Calculations on trigonal La<sub>3</sub>In<sub>2</sub>Ga [P-3m1, trigonal] (-0.75% axial strain in the [11-20] direction) with r²SCAN yield a volume per atom of 29.5 Å³ per atom.

With LDA, we obtain for hexagonal AlB<sub>2</sub>N<sub>3</sub> [P6<sub>3</sub>mc, hexagonal] ((0001) plane strained biaxially by -1.5%) a theoretical band gap E<sub>g</sub> of 3.50 eV.

Calculations on monoclinic CuAlSTe [Cc, monoclinic] ((001) plane strained biaxially by +3%) with r²SCAN yield a strain energy per atom of 9.519 meV/atom and a mean in-plane stress (negative in compression) of 2.188 GPa.

With WC, we obtain for SnSi5 [I-4m2] (-1.5% uniaxial strain along [001]) a volume per atom of 22.3 Å³ per atom.

With r²SCAN, we obtain for tetragonal calcium magnesium oxide (CaMgO<sub>2</sub>) [P4/nmm, tetragonal] (remark: without LO-TO splitting) an ω<sub>max</sub>(Γ) of 692 cm-1.

Experimentally, LaCuOS (P4/nmm) has a volume of 17.00 Å³/atom (diffraction). Calculations on tetragonal lanthanum copper oxysulfide (LaCuOS) [P4/nmm, tetragonal] with r²SCAN yield a volume per atom of 16.9 Å³ per atom.

With GGA-PBEsol, we obtain for cubic NiAuIn [F-43m, cubic] (remark: without LO-TO splitting) an ω<sub>max</sub>(Γ) of 206 cm-1.

Calculations on hexagonal RbCaAt<sub>3</sub> [P6<sub>3</sub>/mmc, hexagonal] (in the CsCaAt<sub>3</sub> lattice) with GGA-PBEsol yield a theoretical band gap E<sub>g</sub> of 2.33 eV.